Calculated properties

PBEsol run on Au2SnIn [Fm-3m] finished: C13 = 87.83 GPa, C33 = 87.79 GPa, C44 = -3.14 GPa, ħω_p,ab = 9.429 eV, Drude plasma frequency for light polarized along c = 9.423 eV, basal-plane resistivity scaling figure of merit (ρ_0λ) = 7.271 10⁻¹⁶ Ω m²
PET-OMat-S (machine-learned potential) run on alpha-FeSi2, uniaxial [001] strain of -1% finished: mean atomic volume = 12.4 Å3/atom [experiment: unstrained FeSi2 (P4/mmm): volume = 12.88 Å³/atom (diffraction)]
r²SCAN+D3(BJ)-ATM run on Zn2Zr3O8 [No. 12] finished: harmonic mean of the directional hole effective masses = 1.504 m₀
HSE06 run on LuSi2TaO8 [No. 119], at the lattice parameters of LaSi2TaO8 finished: calculated minimum direct band gap = 4.838 eV
sX-LDA run on RbHI2 [I4/mcm] finished: lowest optical phonon frequency at Γ (imaginary shown as negative) = 21.91 cm^-1
PBEsol0 run on In2GaN3 [No. 164], +1.5% strain along the [0001] axis, no transverse cell relaxation finished: calculated minimum direct band gap = 2.134 eV
AK13 run on BaCu2TiS3Se [No. 1] (remark: doubtful) finished: direction-averaged optical dielectric constant = 6.865, orientationally averaged refractive index in the long-wavelength limit = 2.620
GFN1-xTB (tight binding) run on zinc-blende Si0.5Ge0.5, +2.4% shear deformation between [001] and [110] finished: lowest optical phonon frequency at Γ (imaginary shown as negative) = 326.2 cm^-1
MS1 run on TiFe4Pd [F-43m] (remark: doubtful) finished: average DOS within approximately ±0.2 eV of the Fermi level = 0.695 states/eV per atom, near-E_F spin polarization = -21.73 %, maximum atom-resolved spin moment = 2.285 μB
vdW-DF3-opt2 run on ordered MgSe0.5Te0.5 [No. 156] finished: mean atomic volume = 29.9 Å3/atom
r2SCAN run on Mo [Im-3m], -0.5% uniaxial strain along [110] finished: room-temperature resistivity = 5.3 μΩ·cm [experiment: unstrained Mo (Im-3m): resistivity = 5.6 μΩ cm (bulk)]
r2SCAN run on RaMgPH [P3m1] finished: mean atomic volume = 22.9 Å3/atom
PBEsol+D3(BJ)-ATM+SOC run on Na4Au2PAs [No. 38] finished: lowest optical phonon frequency at Γ (imaginary shown as negative) = 56.22 cm^-1
HSE06 run on Mg3BN3 [No. 123], uniaxial [001] strain of -2.4% finished: calculated minimum direct band gap = 1.156 eV
PBEsol run on LuRuIn5 [P4/mmm], on the lattice of LaRuIn5 finished: 300 K lattice-scattering resistivity in the basal plane = 23.33 μΩ·cm, phonon-limited resistivity along the c axis at 300 K = 26.70 μΩ·cm, electron-phonon coupling constant λ = 0.371, electronic mean free path ℓ at 300 K = 7.388 nm
PBEsol run on Ca3PdAs4 [No. 71] finished: mean atomic volume = 23.5 Å3/atom
MACE-MPA-0 (machine-learned potential) run on Pd2CuSn [No. 139], biaxially strained by -1.5% in the (010) plane finished: lowest optical phonon frequency at Γ (imaginary shown as negative) = 100.3 cm^-1
PET-MAD-S 1.6+D3(BJ) (machine-learned potential) run on ordered BaTe0.25Se0.75 [No. 166] finished: mean atomic volume = 37.5 Å3/atom
MACE-MPA-0 (machine-learned potential) run on MgZnTh2N4 [Pmm2] finished: lowest optical phonon frequency at Γ (imaginary shown as negative) = 65.25 cm^-1
PET-OMAD-S (machine-learned potential) run on A15 V3Pd finished: mean atomic volume = 13.4 Å3/atom [experiment: volume = 14.07 Å³/atom (diffraction)]
r2SCAN run on CeAgO [No. 129] finished: mean atomic volume = 20.0 Å3/atom
LDA (VWN) run on Zr2As [No. 129] finished: average DOS within approximately ±0.2 eV of the Fermi level = 0.608 states/eV per atom
r2SCAN run on MoWSi2C4 [P3m1] finished: density ρ = 6.941 g/cm3, mean distance to the closest neighbouring atom = 1.921 angstrom, unit-cell parameter a = 3.097 angstrom, c-axis lattice parameter = 11.06 angstrom, average distance from the Mo site to its 4 nearest neighbors = 2.044 angstrom
r2SCAN run on TaNbCo2Si2 [No. 115], biaxially strained by +1.5% in the (001) plane finished: ε_s = 30.3
r2SCAN run on Bi2TaNbO8 [No. 3] finished: harmonic mean of the directional hole effective masses = 0.863 m₀, highest Gamma-point phonon wavenumber of the calculated cell = 756.8 cm^-1, mixing enthalpy with respect to P2/c BiNbO4 and P2/c BiTaO4 = 0.459 meV atom⁻¹
r²SCAN+SOC run on wolframite-type ScNbO4 [P2/c] finished: mean atomic volume = 11.6 Å3/atom
HSE06 run on Ta2WRh [No. 225] finished: average DOS within approximately ±0.2 eV of the Fermi level = 0.758 states/eV per atom, average electron speed at the Fermi level = 4.105 10⁵ m/s, G_VRH = 109.5 GPa, Hill Young's modulus E_H = 288.1 GPa, C11 = 416.9 GPa, C12 = 183.7 GPa
rVV10 run on tetragonal CHN, under 1.5 GPa pressure (remark: without LO-TO splitting) finished: maximum zone-center phonon frequency (no LO-TO splitting) = 3104 cm^-1
r²SCAN-L run on Zr2NbRh [No. 123] finished: average DOS within approximately ±0.2 eV of the Fermi level = 1.034 states/eV per atom, average electron speed at the Fermi level = 3.422 10⁵ m/s
r2SCAN run on Fr2AgAu5S4 [No. 2] finished: CBM effective mass = 0.37 m₀
WC run on ScTiNi4Al2 [No. 123] finished: average DOS within approximately ±0.2 eV of the Fermi level = 0.666 states/eV per atom
PBEsol run on ordered PbS0.8Te0.2 [No. 166], biaxially strained by -2% in the (11-20) plane finished: mean atomic volume = 26.4 Å3/atom